crystal & symmetry & system & theory & remark & top zone-centre optical mode [cm^-1] & experiment \\
\hline
Co$_4$NiAu & P4/mmm & - & HSE & doubtful: the run may have ended in a false, metastable or unconverged electronic or spin state; without LO-TO splitting & 269 & - \\
Li$_2$ZrP$_2$ & P-3m1 & - & GGA-PBEsol & without LO-TO splitting & 439 & - \\
SrMg$_2$In$_2$ & I4/mmm & - & GGA-PBEsol & without LO-TO splitting & 294 & - \\
Sr2ZnO2Br2 & C2/m & - & GGA-PBEsol & without LO-TO splitting & 687 & - \\
ZnCd$_3$SSe$_2$Te & Cm & uniaxial [010] strain of +2% & r²SCAN & without LO-TO splitting & 265 & - \\
CsYS2 & R-3m & - & r²SCAN & without LO-TO splitting & 273 & - \\
HfTeSe & C2/m & -1.5% biaxial strain in the (100) plane & rVV10 & without LO-TO splitting & 198 & - \\
alpha-antimony tritelluride & - & uniaxial [1-100] strain of -1.6% & rVV10 & without LO-TO splitting & 157 & unstrained Sb2Te3 (rhombohedral layered tetradymite type, R-3m): highest zone-centre phonon = 165.3 cm⁻¹ (single crystal, 300 K, Raman spectroscopy) \\
Zr2SSeTe2 & P3m1, No. 156 & (0001)-plane biaxial strain: -1% & rVV10 & without LO-TO splitting & 282 & - \\
CuIn$_2$AsSe$_2$ & I-4m2 & - & MACE-MPA-0 (machine-learned potential) & without LO-TO splitting & 214 & - \\
BaHfIrAl & F-43m & - & PET-OMat-S (machine-learned potential) & without LO-TO splitting & 232 & - \\
In$_2$GaNAs$_2$ & P3m1 & - & LDA & without LO-TO splitting & 566 & - \\
Fe$_7$Al$_2$ & P-3m1 & - & CHGNet 0.3.0 (machine-learned potential) & without LO-TO splitting & 299 & - \\
3R delafossite YCuO$_2$ & - & uniaxial [11-20] strain of +1% & GGA-PBEsol & without LO-TO splitting & 675 & - \\
BaZn$_3$Al & I4mm & - & GGA-PBEsol & without LO-TO splitting & 252 & - \\
stannite Cu$_2$CdSiTe$_4$ & I-42m & biaxial ε$_∥$ = +1.5%, (001) plane & B3LYP+SOC & without LO-TO splitting & 334 & - \\
Ta2PtGa3 & R-3m & on the lattice of Ta2PtCu3 & PET-OMat-S (machine-learned potential) & without LO-TO splitting & 399 & - \\
Ca3AlN3 & P4/mmm & -1% uniaxial strain along [001] & r²SCAN & without LO-TO splitting & 989 & - \\
AuGa$_5$ & P-62m & - & PET-OMat-S (machine-learned potential) & without LO-TO splitting & 142 & - \\
cubic aluminium nitride & F-43m & -3% axial strain along [110] at fixed cross-section & GGA-PBEsol & without LO-TO splitting & 686 & AlN (F-43m): highest zone-centre phonon = 646 cm⁻¹ (film, infrared spectroscopic ellipsometry) \\
Rb2K2SeS & Pmn21 & -0.5% biaxial strain in the (010) plane & r²SCAN & without LO-TO splitting & 191 & - \\
BaSrPt$_2$Ge$_6$ & Amm2 & -1.5% axial strain along [001] at fixed cross-section & r²SCAN & without LO-TO splitting & 236 & - \\
FeTaF$_6$ & Fm-3m & uniaxial [001] strain of +1% & r²SCAN & doubtful: the run may have ended in a false, metastable or unconverged electronic or spin state; without LO-TO splitting & 580 & - \\
CuAlCl$_4$ (cuprous aluminum chloride) & I-4 & - & PBEsol0 & without LO-TO splitting & 486 & - \\
Mg2Zn5S5Te2 & R3m & - & PET-OMat-S (machine-learned potential) & without LO-TO splitting & 375 & - \\
YHfInAl & P4mm & - & HSE & without LO-TO splitting & 288 & - \\
CrP (chromium(III) phosphide) & I4$_1$md & constrained to the VP lattice & GGA-PBEsol & without LO-TO splitting & 397 & - \\
LaY$_4$Au & P4/mmm & - & HSE & doubtful: it relaxed to a cell whose proportions differ from the given one's by over 8%; without LO-TO splitting & 146 & - \\
Li$_2$TlPO$_4$ & I-42m & uniaxial [100] strain of -0.5% & GGA-PBEsol & without LO-TO splitting & 956 & - \\
SnSiO$_4$ & Pnc2 & - & rigid-ion Morse (force field) & without LO-TO splitting & 957 & - \\
CaCd7O8 & P3m1 & - & GGA-PBEsol & without LO-TO splitting & 467 & - \\
CaVZnF$_6$ & P312 & biaxial ε$_∥$ = +3.6%, (0001) plane & HSE & without LO-TO splitting & 427 & - \\